| crystal | symmetry | case | theory | remark | result | measured |
|---|---|---|---|---|---|---|
| Cr$_2$CdC (chromium cadmium carbide) | Cm | spins 120° spiral | DFT-PBEsol | doubtful | highest spin moment of any atom 0.000 μ_B | - |
| Mg3MnO4 | Pmmm | - | LDA+U | - | highest spin moment of any atom 4.547 μ_B | - |
| UO$_2$Br | Cmcm | +2.4% uniaxial strain along [100], other dimensions held | LDA+U+SOC | - | highest spin moment of any atom 0.125 μ_B; maximum absolute local orbital moment 0.312 μ_B | - |
| Na$_2$Mn$_3$Cl$_8$ (sodium manganese chloride) | R$\bar{3}$m | spins parallel | PBEsol+SOC | - | highest spin moment of any atom 4.427 μ_B; maximum absolute local orbital moment 0.003 μ_B | - |
| PtCuF$_4$ (platinum copper fluoride) | Immm | +3% uniaxial strain along [100] | hybrid DFT (HSE06) | doubtful: the k-mesh, or the interpolation on it, may be too coarse | highest spin moment of any atom 0.726 μ_B | - |
| ScCr$_2$AlO$_6$ (scandium chromium aluminum oxide) | R3 | - | r²SCAN+rVV10 | - | highest spin moment of any atom 2.582 μ_B | - |
| MgV$_5$O$_{12}$ (magnesium vanadium oxide) | C2 | - | HSE12s | - | highest spin moment of any atom 2.305 μ_B | - |
| Na3SbCo2O6 | C2/m | spins parallel | DFT-PBEsol | - | highest spin moment of any atom 2.550 μ_B | Na3SbCo2O6 (C2/m): ordered moment 1.79 μB (for Co, 1.5 K, neutron powder diffraction) |
| NiGeO$_3$ | Cmcm | - | DFT (r2SCAN) | - | highest spin moment of any atom 1.669 μ_B | - |
| C4H12Cl2CuN20 | P4nc | - | r²SCAN+D3(BJ)-ATM | - | highest spin moment of any atom 0.693 μ_B | - |
| CsScMnI$_6$ (cesium scandium manganese iodide) | P312 | +3% biaxial strain in the (0001) plane | DFT (LDA) | - | highest spin moment of any atom 4.536 μ_B | - |
| H$_8$Ni$_3$P$_2$O$_{12}$ | P2$_1$/c | - | r²SCAN+rVV10 | - | highest spin moment of any atom 1.720 μ_B | - |